DFT results

When LuNi2B2C in I4/mmm is calculated with BEEF-vdW, the unit-cell parameter a is 3.485 Å and the c is 10.584 Å. Experiment gives it a = 3.464, c = 10.631 Å (diffraction).
We ran r2SCAN+D3 on alpha-quartz-type GaAsO4 and found that its formation energy from the elements is -1.67 eV atom⁻¹. As measured, GaAsO4 (P3121) has a formation enthalpy of -1.739 eV/atom (298 K).
We ran PBEsol on tiemannite (HgSe) and found that its zone-center transverse-optic mode frequency ωTO is 124 1/cm. When it is measured, the zone-centre TO phonon is 130 cm⁻¹.
When FeAl in Pm-3m is calculated with r2SCAN, the V/N is 12.7 Å^3/atom. In the lab, FeAl (Pm-3m) shows a volume of 12.32 Å³/atom (diffraction).
When bunsenite (NiO) is calculated with optB86b-vdW (remark: in its own antiferromagnetic order), the magnetic moment is 0.00 μB/atom.
When tetragonal InPS4 in I-4 is calculated with r2SCAN+D4, the unit-cell parameter a is 5.670 Å and the c is 9.039 Å. In the lab, InPS4 (I-4) shows a = 5.59 Å (tetragonal).
When C15 LaPt2 in Fd-3m is calculated with BLYP, the magnetic moment is 0.00 μB/atom.
When spinel CdIn2S4 is calculated with r2SCAN, the V/N is 23.2 Å^3/atom. As measured, it has a volume of 22.48 Å³/atom (diffraction).
When RbBa2P5O15 in Pc (on the r2SCAN structure) is calculated with r2SCAN0, the calculated lowest direct bandgap is 8.27 eV.
When cubic GdAl2 in Fd-3m is calculated with r2SCAN, the V/N is 20.5 Å^3/atom.
When α-Ti2O3 is calculated with optB86b-vdW, the compressional wave velocity vp is 8.62 km s⁻¹, the transverse elastic wave velocity is 4.38 km s⁻¹ and the characteristic Debye temperature Θ is 671 K. Measurements on it find a longitudinal speed of sound of 8.535 km/s (α-Al2O3 type, 296 K, Hill average of single-crystal constants, ultrasonic pulse), a transverse speed of sound of 4.529 km/s (α-Al2O3 type, 300 K, Hill average of single-crystal constants, ultrasonic pulse) and a Debye temperature of 674 K (calorimetric, specific heat).
We ran PBE on alpha-Cr and found that its unit-cell parameter a is 2.866 Å. Measurements on it find a = 2.879 Å (bcc, 293 K).
When sillenite Bi12SiO20 is calculated with MS2, the unit-cell parameter a is 10.082 Å. As measured, Bi12SiO20 (I23) has a = 10.1 Å (cubic, single crystal).
We ran PBE+D3 on hexagonal BaMnO3 in P6_3mc and found that its highest Γ-point phonon frequency including LO-TO splitting is 663 1/cm.
When β-Bi2Mo2O9 is calculated with HSE06, the V/N is 15.1 Å^3/atom. Experiment gives it a volume of 14.81 Å³/atom (diffraction).
We ran PBEsol on bixbyite In2O3 in Ia-3 (with r2SCAN cell and atomic positions) (remark: on the structure from r²SCAN, of the electrons alone, at long wavelengths) and found that its refraction index is 2.22 and its birefringence is 0.000. As measured, it has a refractive index of 2.08 (cubic, Tl2O3 type, at 589.3 nm).
We ran PBE0 on orthorhombic CsCu2I3 in Cmcm and found that its calculated band gap is 4.16 eV.
We ran LAK on cubic BaSnO3 in Pm-3m and found that its unit-cell parameter a is 4.171 Å. Experimentally, it has a = 4.108 Å (cubic perovskite).
When rock-salt SnTe is calculated with rVV10, the bulk elastic modulus is 41 GPa. As measured, it has a bulk modulus of 45.7 GPa (cubic, single crystal, 80 K, from single-crystal elastic constants).
When 312 MAX phase Ti3GeC2 is calculated with HSE06, the formation energy from the elements is -0.96 eV atom⁻¹.
When orthorhombic MoPt in Pmma is calculated with HSE06+D3, the V/N is 14.4 Å^3/atom.
We ran DD-RSH-CAM with spin-orbit coupling on Tl2Hg3Se4 in C2/c (on the r2SCAN+rVV10 structure) and found that its calculated band gap is 1.82 eV. As measured, it has an optical gap of 1.57 eV (at an unstated temperature).
We ran r2SCAN+D3 on zero-dimensional perovskite Cs4PbBr6 in R-3c (remark: the highest of several in any direction) and found that its longitudinal optical phonon frequency at the Γ point is 129 1/cm.
We ran revTPSS on C14 YOs2 in P6_3/mmc and found that its V/N is 17.6 Å^3/atom.